Calculated properties

Crystal & Symmetry & Case & experimental value & Method & Remark & Result \\
\hline
BaAl$_{4}$O$_{7}$ (barium aluminum oxide) & No. 15 & $\mathrm{V_{Al}}^{0}$ (site 2 of 2), 48-site supercell & - & DSH & doubtful & calculated widest gap near the Fermi level 5.276 eV \\
rock-salt ZnO & Fm-3m & neutral Zn vacancy, 32-atom cell & undoped ZnO (P63mc): band gap = 3.37 eV (300 K) & DFT-HSE06 & - & calculated widest gap near the Fermi level 2.255 eV; calculated gap between filled and empty levels 0.000 eV; net spin moment of the cell 2 μB; largest spin moment on one atom 0.135 μB \\
Mg2CdZnO4 & P3m1 & P substituting for O (next to 1 Cd and 3 Zn), 1 in 16 & - & BLYP & - & calculated widest gap near the Fermi level 0.733 eV; calculated gap between filled and empty levels 0.000 eV \\
K2Sn2S5 & C2/c & neutral S vacancy (site 3 of 3), 36-atom cell & undoped K2Sn2S5 (monoclinic, C2/c): band gap = 2.36 eV & DFT-HSE06 & - & calculated widest gap near the Fermi level 2.090 eV; calculated gap between filled and empty levels 2.090 eV \\
Cs$_{2}$NaVF$_{6}$ (cesium sodium vanadium fluoride) & No. 166 & $\mathrm{Vac_{Cs}}^{0}$ (site 1 of 2), 40-site supercell & - & DFT-HSE06 & doubtful & calculated widest gap near the Fermi level 1.773 eV \\
SnGe$_{2}$Si$_{4}$ & No. 5 & - & - & DFT-HSE06 & - & calculated widest gap near the Fermi level 0.592 eV; calculated gap between filled and empty levels 0.592 eV \\
RbKMgH4 & I4mm & neutral K-on-Rb antisite, 63-atom cell & - & DD-PBE0 & - & calculated widest gap near the Fermi level 5.718 eV; calculated gap between filled and empty levels 5.718 eV \\
Cd$_{2}$HgZnTe$_{4}$ (cadmium mercury zinc telluride) & No. 111 & $\mathrm{Te_{Hg}}^{0}$, 32-site supercell & - & DFT-PBEsol & - & calculated widest gap near the Fermi level 0.489 eV; calculated gap between filled and empty levels 0.489 eV \\
InSbO$_{3}$ & - & freestanding sheet & - & sX-LDA & - & calculated widest gap near the Fermi level 4.104 eV; calculated gap between filled and empty levels 4.104 eV \\
stishovite (SiO2) & P42/mnm & Pt substituting for Si, 1 in 16 & undoped SiO2 (P42/mnm): optical gap = 8.75 eV (single crystal, 290 K, optical absorption threshold) & DFT-HSE06 & - & calculated widest gap near the Fermi level 5.076 eV; calculated gap between filled and empty levels 5.076 eV \\
In$_{2}$GaAl$_{3}$P$_{6}$ (indium gallium aluminum phosphide) & No. 6 & - & - & DFT-r2SCAN & - & calculated widest gap near the Fermi level 1.829 eV; calculated gap between filled and empty levels 1.829 eV \\
Cd$_{4}$HgZn$_{3}$Se$_{8}$ (cadmium mercury zinc selenide) & No. 156 & $\mathrm{Hg_{Zn}}^{0}$ (site 2 of 3), 48-site supercell & - & DFT-HSE06 & - & calculated widest gap near the Fermi level 1.094 eV; calculated gap between filled and empty levels 1.094 eV \\